First-principles data

GGA-PBE gives shandite-type Ni3Sn2S2 (space group R-3m, rhombohedral) an electronic DOS in a window of about ±0.2 eV centered on the Fermi energy of 0.520 states/eV per atom. MEAM (force field) gives Co2Pd (space group P-3m1, trigonal) (-1.5% biaxial strain in the (0001) plane) an elastic strain energy of 6.504 meV atom⁻¹ and a mean in-plane stress (negative in compression) of -5.793 GPa. GGA-PBE predicts that HfSi2GeO8 (space group P2/m) has a V/N of 9.6 Å³ per atom. GGA-PBEsol gives BaSrPb2O6 (space group Fm-3m) a mass per unit volume of 7.877 g/cm³, a mean nearest-neighbour distance of 2.308 Å, a length of lattice vector a of 8.527 Å and an average Pb-site bond length (6 nearest neighbors) of 2.132 Å. optB88-vdW predicts that BiSb5Te6 (space group P3m1, trigonal) (+2.4% biaxial strain in the (0001) plane, other dimensions held) (remark: doubtful: so small a gap may close between the k-points) has a computed energy band gap of 0.02 eV. LDA gives ScInGa2O6 (space group R3, rhombohedral) (+1.5% biaxial strain in the (0001) plane, other dimensions held) a harmonic average of the effective mass of holes over crystal directions of 2.024 m_0. HSE06@PBE gives ordered GaSe0.5S0.5 (space group P3m1, trigonal) a computed min. direct gap of 1.890 eV. WC gives ordered BaZr0.5Ti0.5O3 (space group Pmm2, orthorhombic) (+3% biaxial strain in the (001) plane) a V/N of 14.4 Å³ per atom. GGA-PBE gives PbSrTi2O6 (space group Fm-3m, cubic) (remark: doubtful: it includes the strain energy of another functional's geometry) a formation energy of -2.71 eV atom⁻¹. PBE+D3 gives Al3AsSb2 (space group I-4m2, tetragonal) a formation energy of -0.26 eV atom⁻¹. r2SCAN+rVV10 predicts that Si7C9 (space group Pmm2, orthorhombic) (at 1.5 GPa) has a V/N of 12.8 Å³ per atom. PBEsol+D3(BJ) predicts that Al3NSb2 (space group P3m1, trigonal) (-3.6% biaxial strain in the (0001) plane, other dimensions held) (remark: doubtful) has a N(EF) of 0.397 states/eV per atom. GGA-PBEsol gives RuGe (space group Pm-3m, cubic) (remark: without LO-TO splitting) a highest Γ-point phonon frequency of 171 cm-1. GGA-PBE predicts that Ti3NbC4 (space group P-43m) has an electronic DOS in a window of about ±0.2 eV centered on the Fermi energy of 0.401 states/eV per atom. HSE predicts that an atomically thin sheet of HfSe2 has a computed energy band gap of 1.18 eV. GGA-PBE predicts that ordered Ge0.3Si0.7 (space group Imm2, orthorhombic) has a V/N of 21.4 Å³ per atom. MACE-MPA-0 (machine-learned potential) gives LaYN2 (space group P4/mmm, tetragonal) a lowest q = 0 optical phonon frequency ν_opt (minus sign if imaginary) of -178.3 cm-1. r²SCAN predicts that Al2NAs (space group Cm, monoclinic) has a formation energy of -0.78 eV atom⁻¹. PET-OMat-S (machine-learned potential) predicts that PbSiSb2 (space group R3m, rhombohedral) has an elastic stiffness coefficient c11 of 37.22 GPa, an elastic stiffness coefficient c12 of 43.64 GPa, an elastic stiffness coefficient c13 of 17.82 GPa, an elastic stiffness coefficient c33 of 27.08 GPa and an elastic stiffness coefficient c44 of 5.77 GPa. PBE0@PBE predicts that HfGe2SiO8 (space group Pm) (on the lattice of HfSn2SiO8) has a computed energy band gap of 3.08 eV. optB88-vdW gives HfF2Cl2 (space group Cmmm, orthorhombic) a computed min. direct gap of 3.281 eV. GGA-PBEsol gives KNaFeF4 (space group I4mm, tetragonal) (-1% uniaxial strain along [001]) a V/N of 14.7 Å³ per atom. MACE-MPA-0 (machine-learned potential) predicts that Pb3Sn2S4Se (space group Cm) has a formation energy of -0.49 eV atom⁻¹. PBEsol0 gives stannite Cu2CdGeSe4 (space group I-42m, tetragonal) (-2.4% biaxial strain in the (001) plane) a computed min. direct gap of 1.173 eV. In the lab, unstrained Cu2CdGeSe4 (I-42m) shows a band gap of 1.29 eV (300 K). LDA gives In3P2As (space group I-4m2, tetragonal) a formation energy of -0.21 eV atom⁻¹. GGA-PBE predicts that TiMo (space group Pm-3m, cubic) has a V/N of 15.8 Å³ per atom. PBE+D3 gives a sheet of In2SeS a lowest q = 0 optical phonon frequency ν_opt (minus sign if imaginary) of 41.30 cm-1. r²SCAN predicts that Ti2HfMoC4 (space group C2/m, monoclinic) (+2.4% uniaxial strain along [010], other dimensions held) has a mean nearest-neighbour distance of 2.182 Å, a shortest Hf–X distance (X in the first shell) of 2.248 Å and a distance from hafnium to the furthest atom in its first coordination sphere of 2.268 Å. r²SCAN gives AgNbN2 (space group R-3m, rhombohedral) a mass per unit volume of 7.544 g/cm³, a mean nearest-neighbour distance of 2.230 Å, a length of lattice vector a of 3.135 Å, a c-axis length of 17.75 Å and an average Ag-site bond length (6 nearest neighbors) of 2.620 Å. PET-OMat-S+D3(BJ) (machine-learned potential) predicts that K4PbCTe (space group R3m, rhombohedral) has a V/N of 40.1 Å³ per atom. GGA-PBE gives ordered ZnSn0.5Si0.5O3 (space group R3, rhombohedral) (+2.4% biaxial strain in the (0001) plane) an electron effective mass of 0.23 m_0. AM05 gives tetragonal BaTiO3 (space group P4mm, tetragonal) (at 8 GPa) (remark: without LO-TO splitting) a highest Γ-point phonon frequency of 506 cm-1. Experiment gives BaTiO3 (P4mm) at ambient pressure a highest zone-centre phonon of 515 cm⁻¹ (single crystal, Raman).